DFT results

At the DFT-PBE level, ordered ZnIn₀.₅Al₁.₅O₄ (space group Cm) (-1% uniaxial strain along [100]) shows a conduction-band effective mass of 0.29 m0.
According to DFT-PBEsol, PdNi2 (space group C2/c) has an a of 4.448 Å, a unit-cell parameter b of 7.667 Å, a cell parameter along the c axis of 4.454 Å, a density of 10.41 g/cm³, a mean nearest-neighbor separation of 2.510 Å and an angle between the a and c axes of the conventional cell of 109.9 deg.
At the hybrid DFT (HSE06) level, ordered Hf₀.₅Zr₀.₂₅Ti₀.₂₅O₂ (space group Pm) shows a calculated bandgap of 4.71 eV.
According to DFT-PBE, BaZn₂ (space group Imma) has a density of states N(E) averaged over approximately EF ± 0.2 eV of 0.672 states/eV per atom.
At the LAK level, beta-lithium alanate (+2% uniaxial strain along [001], other dimensions held) (remark: doubtful) shows a conduction-band effective mass of 0.58 m0.
According to DFT (r2SCAN), SrNbNi₄O₈ (space group P4/m) has a net magnetic moment μ of 0.34 Bohr magnetons per atom.
According to HSEsol, a sheet of CoVS2Br2 (+1.5% biaxial strain in its plane) (remark: doubtful) has a work function Φ of 5.63 eV.
At the DFT-PBE level, CoAgAl (space group I4mm) (-1.6% uniaxial strain along [001]) shows a cell volume per atom of 13.9 Å3/atom.
According to DFT-PBE, hexagonal close-packed yttrium (at 6 GPa) has a cell volume per atom of 28.9 Å3/atom. Experimentally, Y (P63/mmc) at ambient pressure has a volume of 33.01 Å³/atom (diffraction).
At the DFT-PBE level, ZrGeSi4N8 (space group Pm) (-2.4% biaxial strain in the (001) plane) shows an a of 7.732 Å, a unit-cell parameter b of 2.957 Å, a cell parameter along the c axis of 8.001 Å, a density of 3.952 g/cm³, a mean nearest-neighbor separation of 1.760 Å and a shortest N–neighbor distance in the first coordination shell of 1.703 Å.
According to DFT-PBEsol, Zn2SSe (space group P-4m2) has an elastic modulus C33 of 97.63 GPa, an elastic modulus C44 of 43.21 GPa, a polycrystalline Poisson's ratio ν (Hill average) of 0.309, a longitudinal wave velocity of the polycrystalline aggregate of 4.853 km/s, an aggregate shear-wave velocity VS of 2.552 km/s and a Debye temperature from elastic wave velocities of 309.2 K.
At the DFT-PBEsol level, beta-trigermanium tetranitride (-1.5% biaxial strain in the (0001) plane) shows a cell volume per atom of 12.3 Å3/atom.
At the MACE-MPA-0 (machine-learned potential) level, LiPtF6 (space group R-3) shows a cell volume per atom of 13.7 Å3/atom.
According to PET-OMat-S (machine-learned potential), CaCuGeSe3 (space group P-6) has an elastic modulus C11 of 89.46 GPa, an elastic modulus C12 of 53.23 GPa, an elastic modulus C13 of 17.61 GPa, an elastic modulus C33 of 97.52 GPa and an elastic modulus C44 of -5.03 GPa.
At the DFT-PBE level, PdCo (space group P3̄m1) (-2% biaxial strain in the (0001) plane) (remark: not the ground state) shows an a of 2.635 Å, a cell parameter along the c axis of 8.652 Å, a density of 10.56 g/cm³, a mean nearest-neighbor separation of 2.530 Å, a shortest Pd–neighbor distance in the first coordination shell of 2.635 Å and a longest Pd–neighbour distance in the first coordination sphere of 2.882 Å.
At the PBE0@PBE level, Sn₂MgO₃ (space group P4/nmm) shows a calculated bandgap of 2.43 eV.